Simulation summary

## tungsten ditelluride (WTe₂), two-dimensional crystal, +1% in-plane biaxial strain
r²SCAN results
electron affinity: 3.9 eV

## cubic Ba₂SnTiO₆ in Fm3̄m, (001)-plane biaxial strain: -1%
PBE results
static dielectric constant: 35

## Hg4TeSe3 in P-43m
r²SCAN results
volume: 31 Å³/atom

## SiSn in Cm, -1% uniaxial strain along [010]
PBEsol results
computed band gap: 0.0 eV

## cubic HfPtSi in F4̄3m, (110)-plane biaxial strain: +2%
PBEsol results
computed band gap: 1.0 eV

## tetragonal zirconium titanate (ZrTiO₄) in P4̄m2
PBE results
volume: 11 Å³/atom

## orthorhombic In₃PSb₂ in Imm2, -1.5% [100] uniaxial strain
revPBE results
volume: 33 Å³/atom

## ZrTiCrN3 in P3m1
LDA results
remark: not the ground state
density of states within about 0.2 eV of the Fermi level: 0.416 states/eV per atom
spin polarisation near the Fermi level: 6.09 %
largest spin moment on one atom: 1.855 μB

## monoclinic WMoSi₄ in P2, uniaxial strain ∥ [100]: +4.5%, transverse dimensions constant
r²SCAN results
remark: doubtful: so small a gap may close between the k-points
computed band gap: 0.0 eV

## Co3Ir in Pmm2
LDA results
density of states within about 0.2 eV of the Fermi level: 1.294 states/eV per atom
mean Fermi velocity: 2.468 10⁵ m/s
spin polarisation near the Fermi level: 4.27 %
largest spin moment on one atom: 1.593 μB

## HfTiN2 in Pmmn, -3% biaxial strain in the (001) plane
PBE results
density of states within about 0.2 eV of the Fermi level: 0.355 states/eV per atom
energy relative to the unstrained cell: 34.20 meV/atom
mean in-plane stress, positive in tension: -17.49 GPa

## tetragonal YInSnMoS₈ in I4̄m2
PBEsol results
remark: doubtful
density of states within about 0.4 eV of the Fermi level: 0.197 states/eV per atom

## cubic BaSrHfSnO₆ in F4̄3m
WC results
computed band gap: 4.0 eV

## monoclinic Mn₂FeO₃ in P2/m, (001)-plane biaxial strain: -1.5%
PBE results
density of states within about 0.4 eV of the Fermi level: 0.681 states/eV per atom
spin polarisation near the Fermi level: -20.69 %
largest spin moment on one atom: 4.349 μB
energy relative to the unstrained cell: 3.400 meV/atom
mean in-plane stress, positive in tension: -3.028 GPa

## MoSeTe in P63mc, +1% biaxial strain in the (0001) plane
PBE+D2 results
computed band gap: 0.6 eV

## B20 manganese monosilicide, (111)-plane biaxial strain: +3%
rSCAN results
magnetic moment: 1.0 μB/atom
expt.: unstrained MnSi (cubic B20, P213): saturation moment per atom = 0.2 μB (single crystal, SQUID magnetometry)

## trigonal Sn₃S₅Se in P3m1, uniaxial strain ∥ [112̄0]: +2%, transverse dimensions constant
PBE+D3 results
electron effective mass: 0.41 m_e

## Fe3NiO4 in Pmmm, +2% biaxial strain in the (001) plane
PBEsol results
lattice constant a: 3.065 Å
lattice constant b: 4.314 Å
lattice constant c: 5.738 Å
density: 6.352 g/cm³
mean distance to the nearest neighbour: 2.095 Å
shortest distance from O to its first shell of neighbours: 2.084 Å

## trigonal Ge₄S₅Se₃ in P3m1, +2.4% shear deformation between [11̄00] and [0001]
LDA results
density of states within about 0.4 eV of the Fermi level: 0.204 states/eV per atom

## SiGe in P-6m2, +0.8% uniaxial strain along [11-20]
Tersoff (force field) results
lowest optical phonon at the zone centre (negative if imaginary): 83.86 cm⁻¹

## monoclinic HfTiSi₂ in P2₁/m, uniaxial strain ∥ [010]: +2%, transverse dimensions constant
LDA results
computed band gap: 0.0 eV

## monoclinic HfZrSi₂O₈ in C2/m
PBE results
remark: doubtful: it includes the strain energy of another functional's geometry
formation energy: -2.9 eV/atom

## orthorhombic WReS₂Te₂ in Pmn2₁
r2SCAN+D3(BJ) results
volume: 22 Å³/atom

## rhombohedral Al₂Se₂Te in R3̄m
PBE+D3(BJ) results
density: 4.953 g/cm³
mean distance to the nearest neighbour: 2.563 Å
lattice constant a: 3.748 Å
lattice constant c: 28.07 Å
mean distance from the Al site to its 3 nearest neighbours: 2.475 Å